Computed values

Within PBEsol, HfSiO4 (hafnium silicate) (Cmmm) (+4.5% shear, axes [010] and [100]) (remark: without LO-TO splitting) is found to have a top optical phonon of 850 cm-1. Experimentally, unstrained HfSiO4 (I41/amd) has a highest zone-centre phonon of 1018 cm⁻¹ (Raman spectroscopy).
Within PBEsol, ordered Sn0.25Ge0.75Te (Pm) (remark: doubtful: the gap is so narrow that the bands may be inverted) is found to have a mean electron mass of 0.19 m_e.
MoNbN2 (P4/mmm) was studied in RPBE, where its energy of formation equals -0.55 eV/atom.
hexagonal gadolinium oxide (P-3m1) was studied in HSE06, where its largest spin moment on one atom equals 6.847 μB.
Ca2ZrSnO6 (P4/mmm) (under 8 GPa) was studied in GLLB-SC, where its calculated band gap equals 5.99 eV.
Within PBE, W4GaTe8 (F-43m) is found to have a density of 9.191 g/cm³, a mean distance to the nearest neighbour of 2.654 Å, a lattice constant a of 10.97 Å and a mean distance from the Te site to its first shell of neighbours of 2.785 Å.
ordered Si0.75Ge0.25O2 (C2) (+2.25% shear, axes [010] and [001]) was studied in PBEsol, where its hole mass (harmonic mean over directions) equals 2.422 m_e, its energy relative to the unstrained cell equals 1.270 meV/atom and its shear stress equals 1.225 GPa.
ordered Ta0.25Nb0.75Sb (Pmm2) (under 1.5 GPa) was studied in PBE, where its volume equals 21.2 Å³/atom.
NiAs-type scandium monotelluride (biaxial ε_∥ = +3%, (0001) plane) was studied in PET-OMat-S (machine-learned potential), where its energy relative to the unstrained cell equals 9.575 meV/atom and its mean in-plane stress, positive in tension equals 2.027 GPa.
Within PBE, ordered Sc0.5In0.5N (P3m1) is found to have a volume of 15.4 Å³/atom.
Within MACE-MPA-0 (machine-learned potential), HfTa (Cmmm) (remark: doubtful: it relaxed to a cell whose proportions differ from the given one's by over 8%) is found to have a volume of 20.0 Å³/atom.
Mn3AlC (Pm-3m) (spin-polarized, FM) was studied in PBEsol, where its energy of formation equals -0.25 eV/atom.
WSiGe (P3212) (uniaxial strain ε = +1.5% along [0001]) was studied in r²SCAN, where its volume equals 14.3 Å³/atom.
Within PBEsol, TiTaAlC (P-3m1) (biaxially strained by +3% in the (0001) plane, cell otherwise fixed) is found to have a mean distance to the nearest neighbour of 2.349 Å, a shortest distance from Ta to its first shell of neighbours of 2.190 Å and a longest distance from Ta to its first shell of neighbours of 2.190 Å.
Within MACE-MPA-0+D3(BJ) (machine-learned potential), Ba3ZrTi2O9 (Cmmm) (uniaxial strain ε = +1.5% along [100]) is found to have a volume of 13.7 Å³/atom.
Within PBE, Ba2Mn2Sb3Bi (Immm) (-3% biaxial strain in the (001) plane) is found to have a lattice constant a of 4.354 Å, a lattice constant b of 4.424 Å, a lattice constant c of 25.12 Å, a density of 6.580 g/cm³, a mean distance to the nearest neighbour of 3.032 Å and a shortest distance from Sb to its first shell of neighbours of 2.720 Å.
Within r²SCAN, TaW3Se8 (Pmm2) (remark: doubtful) is found to have a density of states within about 0.4 eV of the Fermi level of 0.242 states/eV per atom.
Within PBEsol+D3(BJ), ordered In0.5Al0.5P (P3m1) is found to have an elastic Debye temperature of 367.7 K.
Rb2Mn2FeO4 (C2/c) was studied in PBE+U, where its energy of formation equals -1.68 eV/atom.
Within PBEsol, TaVC2 (P4/mmm) is found to have a volume of 10.0 Å³/atom.
Ta (Fm-3m) was studied in LDA (VWN), where its density of states within about 0.2 eV of the Fermi level equals 1.265 states/eV per atom and its mean Fermi velocity equals 5.483 10⁵ m/s.
pyrochlore bismuth ruthenate (biaxial ε_∥ = +0.5%, (001) plane) was studied in PET-OMat-S+D3(BJ) (machine-learned potential), where its volume equals 12.6 Å³/atom.
Li4InGe (P-6m2) was studied in PBEsol, where its volume equals 16.9 Å³/atom.
TiWN2 (P-6m2) was studied in BLYP+SOC (remark: doubtful: it includes the strain energy of another functional's geometry), where its energy of formation equals -0.90 eV/atom.
ordered Na0.5Li0.5BiHf2O6 (Pm) was studied in r²SCAN, where its hole mass (harmonic mean over directions) equals 0.961 m_e.
Within optB88-vdW, Sn2TiS3Se3 (P3m1) is found to have an energy of formation of -0.68 eV/atom.
Sr2Pd2In (C2/c) (uniaxial strain ε = -0.8% along [001]) was studied in PBE, where its density of states within about 0.2 eV of the Fermi level equals 0.427 states/eV per atom, its energy relative to the unstrained cell equals 0.274 meV/atom and its uniaxial stress, positive in tension equals -0.404 GPa.
Ni3PtSi4 (Pm) (uniaxial strain ε = -1.2% along [001]) was studied in PET-OMAD-S (machine-learned potential), where its energy relative to the unstrained cell equals 0.776 meV/atom and its uniaxial stress, positive in tension equals -1.655 GPa.
MnGa6 (Cmcm) was studied in PET-OMat-S (machine-learned potential), where its energy of formation equals -0.03 eV/atom.
Ti2CdPb (Pmmm) was studied in PET-OMAD-S (machine-learned potential), where its volume equals 19.0 Å³/atom.
Ca3In (Fm-3m) (biaxial ε_∥ = +0.75%, (111) plane) was studied in CHGNet 0.3.0 (machine-learned potential), where its volume equals 32.7 Å³/atom.
Within optB88-vdW, Mg2CuGeO4 (Cm) (+1.5% uniaxial strain along [001]) is found to have a density of states within about 0.2 eV of the Fermi level of 0.316 states/eV per atom, an energy relative to the unstrained cell of 0.688 meV/atom and a uniaxial stress, positive in tension of 1.611 GPa.